{"compound": "Bi4Ru6O19", "space_group": "P1", "method": "PET-OMat corrected by r²SCAN, by classical dynamics", "base-10 logarithm of the oxygen tracer diffusivity D* (or its upper bound) at 1200 K and 2% vacancies on the O sublattice, by MD using a DFT-corrected machine-learning potential [cm²/s]": -7.59, "logarithm of the oxygen ion conductivity (or its upper limit) at 1200 K with 2% vacancies on the oxygen sublattice [log₁₀ of S/cm]": -1.91}
{"compound": "orthorhombic CaTiO3", "method": "r²SCAN, harmonic", "highest optical phonon frequency at the Gamma point calculated with r2SCAN without LO/TO splitting [cm⁻¹]": 813, "min. cell-doubling phonon freq. (r2SCAN, imaginary as negative) [cm⁻¹]": 50, "maximum phonon frequency (r2SCAN) [cm⁻¹]": 813}
{"compound": "Hg6Cd11SnSe6S12", "space_group": "#1", "system": "spin-restricted", "method": "r²SCAN+rVV10", "computed electronic band gap [eV]": 0.58}
{"compound": "olivine Mg2GeO4(0 1 0) surface", "method": "r²SCAN", "remark": "on (010), next to Mg and O", "r²SCAN barrier height E_b for dissociative chemisorption of gaseous H2 [eV]": 0.68, "r2SCAN H2* dissociation barrier [eV]": 0.87, "r2SCAN transition-state energy for H2 dissociation [eV]": 0.68, "r2SCAN final-state (FS) energy of H2 split into neighbouring adsorbates [eV]": 0.61}
{"compound": "Ti2IrBe", "space_group": "#216", "method": "r²SCAN", "maximum local magnetic moment [Bohr magnetons]": 0.70, "μ_0M [T]": 0.21, "absolute DOS spin polarization at E_F [%]": 98, "energy change from FM to the most stable non-FM ordering [meV per magnetic atom]": 9}
{"compound": "Na2Ca(O2)2", "space_group": "#70", "method": "HSE06", "computed min. direct gap [eV]": 4.06, "calculated density [g cm⁻³]": 2.45, "ΔE vs. competing phases [meV/atom]": 42}
{"compound": "Ac3Ni4Rh2B6C3(1 1 6) surface", "space_group": "#139", "system": "spin-restricted", "method": "r²SCAN", "work function Φ [eV]": 3.20}
{"compound": "Na2BiInTe4", "space_group": "R-3m", "method": "r²SCAN+rVV10", "magnetization M [μB per atom]": 0.00}
{"compound": "ZnGaO(BO3)", "space_group": "#62", "method": "r²SCAN", "average volume per atom [Å³/atom]": 9.5}
{"compound": "DyMg", "space_group": "Pm-3m", "experiment": "volume = 27.13 Å³/atom (diffraction)", "method": "r²SCAN", "average volume per atom [Å³/atom]": 27.2}
{"compound": "PtGe3O8(2 0 1) surface", "space_group": "#113", "method": "r²SCAN", "surface formation energy [J/m2]": 1.46}
{"compound": "GeS2", "space_group": "I41/a", "experiment": "GeS2 (phase not stated): band gap = 3.4 eV, density = 2.94 g/cm³ (287 K)", "method": "HSE06", "computed min. direct gap [eV]": 4.01, "computed band gap including spin-orbit coupling [eV]": 3.92, "calculated density [g cm⁻³]": 1.64, "ΔE vs. competing phases [meV/atom]": 14}
{"compound": "V5O12", "space_group": "#14", "method": "r²SCAN+U", "computed bandgap of the Li-filled structure [eV]": 0.91}
{"compound": "NaBa2La4Ni2Zn16Si2", "space_group": "#139", "method": "r²SCAN+rVV10", "mean surface energy of the equilibrium morphology [J/m2]": 0.61, "relative area of the most exposed facet family in the Wulff construction [%]": 62, "flatness of the Wulff polyhedron": 3.35, "elongation of the crystal's equilibrium form": 1, "Wadell sphericity of the Wulff polyhedron": 0.73, "E_f of a 5 nm nanoparticle [eV per atom]": -0.251}
{"compound": "GeS", "space_group": "#11", "experiment": "GeS (phase not stated): band gap = 1.65 eV (indirect, bulk)", "method": "r²SCAN+rVV10", "computed electronic band gap [eV]": 0.79}
{"compound": "Tl2Se2O7(1 0 0) surface", "space_group": "#15", "method": "r²SCAN+rVV10", "E_vac − E_VBM [eV]": 6.97}
{"compound": "TiSnMoO7", "space_group": "P21/c", "system": "(001) surface", "method": "band alignment in G0W0 (on r²SCAN's bands)", "G₀W₀ ionisation potential (IP) [eV]": 9.40, "electron affinity χ of the lowest-energy surface from G_0W_0 [eV]": 6.23}
{"compound": "VIr4Zn3", "space_group": "#59", "method": "r²SCAN", "average volume per atom [Å³/atom]": 13.6}
{"compound": "Zn2GaO3F", "space_group": "#76", "method": "evGW0", "computed electronic band gap [eV]": 4.68}
{"compound": "Mg2Ti2C", "space_group": "#164", "system": "face: (0 0 1)", "method": "r²SCAN", "{0001} Wulff area fraction [%]": 33}
{"compound": "CsPd6S2", "space_group": "#147", "method": "r²SCAN", "average volume per atom [Å³/atom]": 22.0}
{"compound": "SrZr2CN2", "space_group": "P-3m1", "method": "r²SCAN", "average volume per atom [Å³/atom]": 14.1}
{"compound": "Zn5AlV5O17(CO4)", "space_group": "P1", "method": "r²SCANh", "formation energy per atom [eV per atom]": -2.18}
{"compound": "MgFe2O4", "space_group": "#20", "method": "HSE06", "computed electronic band gap [eV]": 3.11}